First-principles data

BaSe<sub>2</sub>S (space group P-42<sub>1</sub>m) was studied in r2SCAN, where its lowest Γ-point phonon frequency excluding acoustic modes (imaginary reported as negative) equals 63.22 1/cm.
Within HSE06, YCuAu<sub>2</sub> (space group I4/mmm) is found to have a calculated E<sub>gap</sub> of 0.00 eV.
Within PET-OMAD-S (machine-learned potential), Y<sub>2</sub>In<sub>2</sub>GaN<sub>5</sub> (space group R-3m) is found to have a mean atomic volume of 12.6 A^3/atom.
SrNb2O6 (space group C2/m) was studied in MS0, where its calculated minimum vertical band gap equals 4.092 eV. Experimentally, SrNb2O6 (P21/c) has a band gap of 4.18 eV (powder, UV-vis diffuse reflectance absorption edge).
Within r2SCAN, YNbAl4 (space group F-43m) is found to have a lowest Γ-point phonon frequency excluding acoustic modes (imaginary reported as negative) of 138.6 1/cm.
Within vdW-DF-cx, Ca<sub>2</sub>PdAgP<sub>2</sub> (space group P-6m2) (fixed Ca<sub>2</sub>PdCuP<sub>2</sub> cell) is found to have a DOS within ~0.2 eV of E<sub>F</sub> of 0.204 states/eV per atom.
BeOsGe (space group I4mm) was studied in PET-OMat-S (machine-learned potential), where its arithmetic mean of the Voigt and Reuss shear moduli equals 139.6 GPa, its E<sub>Hill</sub> equals 342.7 GPa, its C<sub>11</sub> equals 362.8 GPa, its C<sub>12</sub> equals 121.2 GPa, its C<sub>13</sub> equals 126.6 GPa and its C<sub>33</sub> equals 415.5 GPa.
Within SevenNet-0 (machine-learned potential), MoRu<sub>4</sub>Al<sub>3</sub> (space group P4/mmm) is found to have a C<sub>44</sub> of 57.50 GPa, a Hill-averaged Poisson ratio of 0.384, a longitudinal sound velocity v<sub>l</sub> (polycrystalline) of 6.169 km s⁻¹, a polycrystalline transverse sound velocity of 2.678 km s⁻¹ and a Θ<sub>D</sub> (elastic) of 374.3 K.
Within r2SCAN, ZrRuPdGa (space group I-4m2) is found to have a heat of formation of -0.67 eV per atom.
Within PBEsol+SOC, Zr2MgAl (space group Cmmm) (remark: doubtful) is found to have an average Fermi velocity of 3.119 10⁵ m/s.
Within SevenNet-l3i5 (machine-learned potential), Cs2AgScBr6 (space group Fm-3m) is found to have a mean atomic volume of 34.8 A^3/atom.
Within MACE-MPA-0 (machine-learned potential), Sc<sub>3</sub>SeS<sub>2</sub> (space group Immm) is found to have a mean atomic volume of 18.5 A^3/atom.
Ir<sub>5</sub>Ni (space group P4/mmm) was studied in r2SCAN, where its mean atomic volume equals 13.6 A^3/atom.
Within PBEsol, ilmenite-type ZnGeO3 (space group R-3) is found to have a density of 6.214 g/cm^3, a mean NN distance of 1.904 angstrom, an a of 4.987 angstrom and a mean interatomic distance between zinc and its 6 nearest neighbouring atoms of 2.145 angstrom. As measured, it has a = 4.957, c = 13.86 Å (ilmenite type, high-pressure phase).
Within LDA, Zr<sub>4</sub>ZnSnC<sub>2</sub> (space group P-6m2) is found to have a DOS within ~0.2 eV of E<sub>F</sub> of 0.582 states/eV per atom.
Within PBEsol, BaGa<sub>5</sub> (space group P6/mmm) (remark: without LO-TO splitting) is found to have a maximum zone-center phonon frequency (no LO-TO splitting) of 172 1/cm.
Nb<sub>4</sub>CN<sub>3</sub> (space group Pm) was studied in HISS+SOC, where its mean atomic volume equals 11.7 A^3/atom.
Within MACE-MPA-0 (machine-learned potential), Bi<sub>4</sub>O<sub>7</sub> (space group P-1) is found to have a mean atomic volume of 16.1 A^3/atom. When Bi4O7 (P-1) is measured, the volume is 15.47 Å³/atom (diffraction).
NbRuPd (space group P63/mmc) was studied in PBEsol, where its room-temperature resistivity equals 31.3 uOhm cm.
La4N2O3 (space group C2/m) was studied in r2SCAN+D3(BJ)-ATM, where its direction-averaged optical dielectric constant equals 5.252 and its n<sub>∞</sub> (orientational average) equals 2.292.
Within LDA, SrMg<sub>2</sub>H<sub>6</sub> (space group P-31m) is found to have a K<sub>0</sub> of 40 GPa.
Cs<sub>2</sub>MoO<sub>2</sub>S<sub>2</sub> (space group C2/c) ((001) in-plane biaxial strain of -3.6%, no out-of-plane cell relaxation) was studied in vdW-DF, where its calculated E<sub>gap</sub> equals 2.13 eV.
wurtzite BP (+1% equibiaxial strain in (10-10)) was studied in PET-OMAD-S+D3(BJ) (machine-learned potential), where its strain energy E<sub>s</sub> equals 3.005 meV/atom and its average of the two in-plane principal stresses (tension taken as positive) equals 4.129 GPa.
ZrScRu2Co4C2 (space group I4/mmm) was studied in r2SCAN+rVV10, where its DOS within ~0.4 eV of E<sub>F</sub> equals 0.470 states/eV per atom, its spin polarization near E<sub>F</sub> equals -8.31 %, its largest local spin magnetic moment μ<sub>spin</sub> equals 0.874 μB and its mixing energy relative to ScRuCo<sub>2</sub>C and ZrRuCo<sub>2</sub>C in the P4/mmm structure equals -5.598 meV/atom.